Simulation summary

compound & symmetry & case & theory & remark & result & experiment \\
\hline
GaSb & - & +3.6% shear, axes [001] and [110] & rev-vdW-DF2 & - & frequency of the lowest Γ-point optical mode (negative values denote imaginary frequencies) 209.3 1/cm & - \\
Fe$_{2}$AlGe & Fm$\bar{3}$m, no. 225 & - & SevenNet-0 (machine-learned potential) & - & frequency of the lowest Γ-point optical mode (negative values denote imaginary frequencies) 144.5 1/cm & - \\
Ba$_{2}$AlNbO$_{6}$ & Fm$\bar{3}$m, no. 225 & - & r²SCAN & - & frequency of the lowest Γ-point optical mode (negative values denote imaginary frequencies) 139.9 1/cm & - \\
AlGa$_{2}$N$_{3}$ & Imm2, no. 44 & - & PET-OMAD-S (machine-learned potential) & - & G$_{H}$ 104.0 GPa; aggregate Young's modulus Y (VRH) 262.8 GPa; Poisson's ratio (Hill) 0.263; empirically predicted hardness H$_{V}$ 15.71 GPa; v$_{L}$ (polycrystal) 7.884 km/s; polycrystalline transverse sound velocity 4.470 km/s & - \\
TiPtAl & P63/mmc & - & DFT-LDA & - & average DOS within approximately ±0.2 eV of the Fermi level 0.699 states/eV per atom & - \\
MgCdO2 & R3m & - & HSE & - & theoretical lowest direct bandgap 2.154 eV & - \\
Li2O & Fm-3m & +4.5% uniaxial strain along [111], other dimensions held & GGA-PBEsol & - & m$_{e}$* 0.52 m₀ & - \\
Ta$_{5}$V & P4/mmm, no. 123 & - & PBEsol+DMFT & - & largest paramagnetic-state d-shell local moment at long times 0.551 μB; maximum equal-time d-shell moment 1.930 μB; ratio of the quasiparticle effective mass to the band mass 1.145 & - \\
Ge$_{3}$N$_{4}$ & P31c, no. 159 & under uniaxial strain of +1.2% in the [11$\bar{2}$0] direction & HSE & - & theoretical band gap 3.7 eV & - \\
PbO & P63mc & - & vdW-DF2 & - & volume 24 Å³ per atom & PbO (P4/nmm): volume 19.67 Å³/atom (182 K, diffraction) \\
TiSiO$_{4}$ & C222$_{1}$, no. 20 & - & r²SCAN & - & crystallographic density D$_{x}$ 1.893 g/cm^3; mean NN distance 1.648 angstrom; cell parameter a 7.890 angstrom; b 7.890 angstrom; lattice parameter c 7.890 angstrom; Ti-site bond length averaged over the 4 nearest neighbours 1.798 angstrom & - \\
CaMnSi$_{2}$O$_{6}$ & R$\bar{3}$, no. 148 & - & PET-OMat-S (machine-learned potential) & - & bulk modulus B 80 GPa & CaMnSi2O6 (C2/c): bulk modulus 97.3 GPa (single crystal, high-pressure single-crystal X-ray diffraction) \\
SnGe$_{7}$Si$_{4}$ & P3m1, no. 156 & - & GGA-PBEsol & - & frequency of the lowest Γ-point optical mode (negative values denote imaginary frequencies) 39.27 1/cm & - \\
chalcopyrite CdSiP$_{2}$ & - & external pressure of 1 GPa & HSE & - & theoretical band gap 2.0 eV & CdSiP2 (chalcopyrite, I-42d) at ambient pressure: band gap 2.2 eV (298 K) \\
YPt$_{5}$As & P4/mmm, no. 123 & - & DFT-LDA & doubtful: it includes the strain energy of another functional's geometry & heat of formation -0.7 eV/atom & - \\
Si$_{2}$ClF$_{5}$ & I4mm, no. 107 & - & HSE & - & m$_{e}$* 1.11 m₀ & - \\
W$_{3}$TaSe$_{4}$Te$_{4}$ & Pmm2, no. 25 & - & rVV10 & without LO-TO splitting & top zone-centre optical mode 253 1/cm & - \\
AgAl5 & P2/m & - & GGA-PBEsol & - & volume 16 Å³ per atom & - \\
ZrTi2Al2 & P4/mbm & - & GGA-PBEsol & - & bulk modulus B 116 GPa & - \\
CsTaTeO$_{6}$ & P312, no. 149 & - & HSE & - & m$_{e}$* 0.64 m₀ & - \\
VMoGe$_{4}$ & C2/m, no. 12 & - & HSE & - & volume 15 Å³ per atom & - \\
Sn$_{4}$Si$_{3}$C & P3m1, no. 156 & biaxial ε$_{∥}$ = +1.5%, (0001) plane & r²SCAN & without LO-TO splitting & top zone-centre optical mode 537 1/cm & - \\
In2AlGaS4 & Cm & +1% biaxial strain in the (010) plane, other dimensions held & GGA-PBEsol & without LO-TO splitting & top zone-centre optical mode 456 1/cm & - \\
CaMnF6 & R-3m & - & N12 & - & net spin moment 0.4 μ_B/atom & - \\
K2SeSO8 & P1 & - & rSCAN & doubtful: it includes the strain energy of another functional's geometry & heat of formation -1.3 eV/atom & - \\
CsCaIrH$_{6}$ & F$\bar{4}$3m, no. 216 & - & PET-OMat-S+D3(BJ) (machine-learned potential) & - & volume 14 Å³ per atom & - \\
SnBi$_{2}$Se$_{2}$Te$_{2}$ & R3m, no. 160 & biaxial ε$_{∥}$ = +1.6%, (0001) plane & rVV10 & without LO-TO splitting & top zone-centre optical mode 149 1/cm & - \\
TiV$_{2}$MoN$_{4}$ & P3m1, no. 156 & - & GGA-PBEsol & - & heat of formation -1.2 eV/atom & - \\
Cs$_{2}$AgSb & Cmcm, no. 63 & - & GGA-PBEsol & - & theoretical band gap 1.1 eV & - \\
NaBrF$_{2}$ & P6$_{3}$/mmc, no. 194 & external pressure of 16 GPa & GGA-PBEsol & - & frequency of the lowest Γ-point optical mode (negative values denote imaginary frequencies) -104.7 1/cm & - \\
ZnSe & P6$_{2}$22, no. 180 & - & r²SCAN & doubtful: it includes the strain energy of another functional's geometry & heat of formation -0.7 eV/atom & ZnSe (F-43m): formation enthalpy -38 kcal/mol (298 K) \\
ordered LaW$_{2}$Si$_{0.5}$Ge$_{1.5}$C & I4mm, no. 107 & - & r²SCAN & - & average DOS within approximately ±0.4 eV of the Fermi level 0.404 states/eV per atom; highest Γ-point phonon frequency of the simulation cell 728.9 1/cm; alloy formation enthalpy from the P4/mmm parent compounds LaW$_{2}$Si$_{2}$C and LaW$_{2}$Ge$_{2}$C -2.751 meV atom⁻¹ & - \\